With PET-OMAD-S (machine-learned potential), we obtain for Ta2O5 in C2/m (at 9 GPa) an atomic volume of 12.8 Å^3/atom. As measured, Ta2O5 (Pmmm) at ambient pressure has a volume of 12.73 Å³/atom (diffraction).